{"formula": "trigonal ordered Mg0.5Zn0.5Se", "sg": "P3m1", "xc": "PBE", "remark": "without LO-TO splitting", "highest-frequency Γ mode without LO–TO splitting [cm^-1]": 281}
{"formula": "2H-Si0.5Ge0.5", "xc": "LDA", "remark": "without LO-TO splitting", "highest-frequency Γ mode without LO–TO splitting [cm^-1]": 413, "experiment": "Si0.5Ge0.5 (diamond-type random alloy, Fd-3m): highest zone-centre phonon = 490 cm⁻¹ (film, 300 K, Raman scattering)"}
{"formula": "cubic calcium lead zirconium oxide (Ca2PbZrO6)", "sg": "Fm-3m", "case": "cell parameters taken from Sr2PbZrO6", "xc": "MACE-MPA-0 (machine-learned potential)", "remark": "without LO-TO splitting", "highest-frequency Γ mode without LO–TO splitting [cm^-1]": 775}
{"formula": "hexagonal ordered AlSe0.5S0.5", "sg": "P-6m2", "xc": "SevenNet-0+D3(BJ) (machine-learned potential)", "remark": "without LO-TO splitting", "highest-frequency Γ mode without LO–TO splitting [cm^-1]": 512}
{"formula": "Sb2RuFeO6", "sg": "R3", "xc": "PET-OMat-S (machine-learned potential)", "remark": "without LO-TO splitting", "highest-frequency Γ mode without LO–TO splitting [cm^-1]": 621}
{"formula": "rock-salt gadolinium nitride", "case": "(110) in-plane biaxial strain of -0.5%", "xc": "PET-OMat-S (machine-learned potential)", "remark": "without LO-TO splitting", "highest-frequency Γ mode without LO–TO splitting [cm^-1]": 102}
{"formula": "ZrTa2C3", "sg": "P-3m1", "xc": "r2SCAN", "remark": "without LO-TO splitting", "highest-frequency Γ mode without LO–TO splitting [cm^-1]": 658}
{"formula": "rhombohedral ScLaTiAlO6", "sg": "R3", "xc": "SevenNet-l3i5 (machine-learned potential)", "remark": "without LO-TO splitting", "highest-frequency Γ mode without LO–TO splitting [cm^-1]": 659}